B2 PbTe; PBE; V/N: 31.6 Å³ per atom [experiment: PbTe (Fm-3m): volume = 33.90 Å³/atom (diffraction)]
WMoS2Te2 (P3m1), +1.6% uniaxial strain along [1-100]; rev-vdW-DF2; V/N: 21.7 Å³ per atom
orthorhombic Ag₅CuSn₂ (Pmm2); MACE-MPA-0 (machine-learned potential); V/N: 18.6 Å³ per atom
tetragonal PbTiO₂Se (P4/mmm); LDA; V/N: 15.7 Å³ per atom
tetragonal SnHfO₄ (P-42₁m), uniaxially strained by +1.5% along [110]; r2SCAN; V/N: 12.4 Å³ per atom
orthorhombic TaNb₃Co₁₂ (Pmm2), uniaxially strained by -3.6% along [010]; r2SCAN; V/N: 11.5 Å³ per atom
B20 NiSi (P213); PBEsol; V/N: 11.1 Å³ per atom [experiment: NiSi (Pnma): volume = 12.09 Å³/atom (diffraction)]
monoclinic Pb₄S₂SeTe (P2/m), under biaxial strain of -1.5% in the (001) plane; optB88-vdW; V/N: 29.7 Å³ per atom
tetragonal TaNbS₅ (I4mm), pressurized to 2 GPa; PBEsol; V/N: 32.3 Å³ per atom
orthorhombic Nd₁₁Ni₄In₉ (Cmmm); PBE; V/N: 26.0 Å³ per atom
Pd3Au3Sn2 (R-3m); PBE; V/N: 18.1 Å³ per atom
Pb2ZrGeO6 (Amm2), -2.4% biaxial strain in the (100) plane; PBE; V/N: 13.8 Å³ per atom
CuAu-ordered Ga₂SbAs, under biaxial strain of -0.8% in the (110) plane; SCAN; V/N: 25.5 Å³ per atom
hexagonal AlBP₂ (P-6m2); PBE+rVV10L; V/N: 21.0 Å³ per atom
GdWC2 (Pnma); PBE+U; V/N: 13.4 Å³ per atom
HfSiO4 (P-6m2); SevenNet-0 (machine-learned potential); V/N: 23.4 Å³ per atom [experiment: HfSiO4 (I41/amd): volume = 10.73 Å³/atom (diffraction)]
orthorhombic HfZr₂TiO₈ (Cmmm); PBE; V/N: 12.4 Å³ per atom
rhombohedral ScAlN₂ (R-3m), ordered, space group R-3m, 25% unlike pairs; PET-OMat-S (machine-learned potential); V/N: 10.0 Å³ per atom
orthorhombic Sr₂HfTiO₆ (Amm2), relaxed from the Cm phase; r2SCAN; V/N: 13.1 Å³ per atom
HfZr2Nb2N5 (Immm), +1% biaxial strain in the (001) plane; PBEsol; V/N: 11.3 Å³ per atom
Sn2Si4C5Ge (Pm), +2.4% uniaxial strain along [100]; MS2; V/N: 13.3 Å³ per atom
cubic Pt₂ZnSn (F-43m), pressurized to 16 GPa; r2SCAN; V/N: 15.3 Å³ per atom
trigonal KRbAl₂Ge₂O₈ (P3), under biaxial strain of +3% in the (0001) plane; PBEsol; V/N: 16.7 Å³ per atom
wurtzite GeC; MACE-MPA-0 (machine-learned potential); V/N: 12.4 Å³ per atom
Sn2SbNbO6 (P4/mmm); PBE; V/N: 14.3 Å³ per atom
hexagonal VSi₂, uniaxially strained by -3% along [11-20]; PBE; V/N: 12.5 Å³ per atom [experiment: unstrained VSi2 (P6422): volume = 12.82 Å³/atom (diffraction)]
trigonal Co₁₀NiIr (P3m1); PET-OMat-S (machine-learned potential); V/N: 11.3 Å³ per atom
In8P3As5 (Pm), Pm order with 33% unlike pairs; PBEsol; V/N: 27.0 Å³ per atom
tetragonal TaNbO₅ (I4mm); PBEsol; V/N: 19.1 Å³ per atom
trigonal Mo₂S₂SeTe (P3m1); rVV10; V/N: 21.1 Å³ per atom
monoclinic Rb₆ScAlO₆ (Cm); SevenNet-l3i5 (machine-learned potential); V/N: 21.6 Å³ per atom
rock-salt HgS (Fm-3m); PBEsol (remark: doubtful); V/N: 20.4 Å³ per atom [experiment: HgS (F-43m): volume = 25.05 Å³/atom (diffraction)]